1. perovskite holmium orthocobaltite: hybrid DFT (HSE06) (remark: 4f levels left out) theoretical E_g 3.18 eV
2. Na5LiO2Se (P4/mmm): hybrid DFT (HSE06) theoretical E_g 2.31 eV
3. CsBi2Cl7 (Cmmm): hybrid DFT (HSE06) theoretical E_g 2.59 eV
4. AlSBr (C2/m, #12): hybrid DFT (HSE06) theoretical E_g 4.29 eV
5. Ti2ON2 (P1, #1): hybrid DFT (HSE06) theoretical E_g 2.04 eV
6. YIr2Ge2 (I4/mmm, #139): DFT (r2SCAN) theoretical E_g 0.00 eV
7. Rb3Ca2PaO6 (C2/m): DFT (r2SCAN) theoretical E_g 3.82 eV
8. LaCuO3 (Pbcm, #57): hybrid DFT (HSE06) theoretical E_g 2.38 eV
9. potassium tetraselenotungstate (K2WSe4) (Pnma, #62): r2SCAN+rVV10 theoretical E_g 1.37 eV
10. ZnIrTaO6 (P42nm, #102): hybrid DFT (HSE06) theoretical E_g 1.51 eV
11. RuAlSi (P-1): DFT (r2SCAN) theoretical E_g 0.00 eV
12. PbFCl-type lanthanum fluoroselenide: hybrid DFT (HSE06) theoretical E_g 1.99 eV; vs experimental value: band gap 2.3 eV (powder, diffuse reflectance)
13. MgV3O8 (Cm, #8): hybrid DFT (HSE06) theoretical E_g 1.80 eV
14. C8H5N5 (P-1): hybrid DFT (HSE06) theoretical E_g 4.36 eV
15. dhcp samarium metal: DFT (r2SCAN) (remark: 4f levels left out) theoretical E_g 0.00 eV; vs experimental value: Sm (α, R-3m): band gap 0 eV (a metal, no gap)
16. Ta3Se4S2 (P3m1, #156): r2SCAN+rVV10 theoretical E_g 0.00 eV
17. LaBi2F11 (Ibam, #72): hybrid DFT (HSE06) theoretical E_g 0.00 eV
18. Y2Co3CuGe4 (P-4m2, #115): hybrid DFT (HSE06) theoretical E_g 0.00 eV
19. KBeScS3 (Cmcm): hybrid DFT (HSE06) theoretical E_g 3.09 eV
20. Rb4La3CeS8 (R-3m, #166): hybrid DFT (HSE06) theoretical E_g 3.07 eV
21. Tl3PuSb2Se6 (C2/m, #12): hybrid DFT (HSE06) theoretical E_g 1.16 eV
22. Cs2AmF6 (P-3m1, #164): hybrid DFT (HSE06) theoretical E_g 3.44 eV
23. Pd7ZnP2 (I4/mmm, #139): DFT (r2SCAN) theoretical E_g 0.00 eV
24. Ba4SnBi4 (P42/nmc): hybrid DFT (HSE06) theoretical E_g 0.11 eV
25. C6H10CdCl4N2 (P21/c, #14): hybrid DFT (HSE06) theoretical E_g 4.92 eV
26. HfTi5N6 (C2/m, #12): hybrid DFT (HSE06) theoretical E_g 0.00 eV
27. NaLi2MnH6 (R3, #146): hybrid DFT (HSE06) theoretical E_g 2.58 eV
28. CrTiNbO6 (P42nm, #102): hybrid DFT (HSE06) theoretical E_g 3.35 eV
29. HfTi2GaC (P4/mmm, #123): DFT (r2SCAN) theoretical E_g 0.00 eV
30. MgZn2IrO6 (R3, #146): hybrid DFT (HSE06) theoretical E_g 1.57 eV
31. KBaMoF6 (P-31c, #163): hybrid DFT (HSE06) theoretical E_g 4.14 eV
32. Sc2Mg3Al3 (P-6m2): DFT (r2SCAN) theoretical E_g 0.00 eV